Calculated properties

According to AM05+SOC, Co₂Ga₃ (No. 164) has a DOS near EF (about ±0.2 eV) of 0.833 states/eV per atom.

At the PBEsol+DMFT level, VMnGa₂ (No. 216) shows a largest long-lived d-shell local moment in the paramagnetic state of 0.318 μ_B, a maximum equal-time d-shell moment of 2.088 μ_B and a mass enhancement factor of 1.351.

At the DFT-PBEsol level, Sb₄AlN₅ (No. 160) shows a calculated min. direct gap of 0.284 eV.

In the lab, YScO3 (phase not stated) shows a band gap of 5.8 eV (film, co-sputtered on Ge). At the hybrid DFT (HSE06) level, YScO₃ (No. 74) shows a calculated bandgap energy of 5.23 eV.

According to DFT (r2SCAN), Cs₂PbH₄ (No. 139) has an atomic volume of 24.3 Å^3/atom.

At the vdW-DF2 level, TaRh2Zn (P4/mmm) shows a DOS near EF (about ±0.2 eV) of 0.867 states/eV per atom, an average Fermi velocity of 4.047 10⁵ m/s, a G_Hill of 37.93 GPa, a Hill Young's modulus EH of 104.5 GPa, a C11 of 176.9 GPa and a C12 of 122.0 GPa.

At the DFT-PBEsol level, Sc4Ta4Sn3Ge (I4mm) shows an atomic volume of 20.3 Å^3/atom.

According to hybrid DFT (HSE06), Ir₂Rh₂Cu (No. 8) has an isotropic aggregate VS of 3.102 km/s and a Debye temperature derived from elastic moduli of 433.2 K.

At the DFT (LDA) level, AgBS2 (I-42d) (-3% biaxial strain in the (001) plane) shows a calculated min. direct gap of 2.115 eV.

As measured, ScNbO4 (P2/c) has an optical gap of 4.8 eV (from a fit with excitons, not a Tauc plot, at room temperature, by diffuse reflectance, on a powder). At the DFT (LDA) level, ScNbO₄ (No. 88) shows a calculated bandgap energy of 3.42 eV.

At the hybrid DFT (HSE06) level, Mg₂Y₃Al (No. 164) shows a bulk modulus B of 52 GPa.

At the DFT-PBEsol level, Pd₄PtAg₄ (No. 139) (uniaxial strain ∥ [001]: +1%) shows a lowest optical phonon frequency at Γ (imaginary shown as negative) of 105.5 cm-1.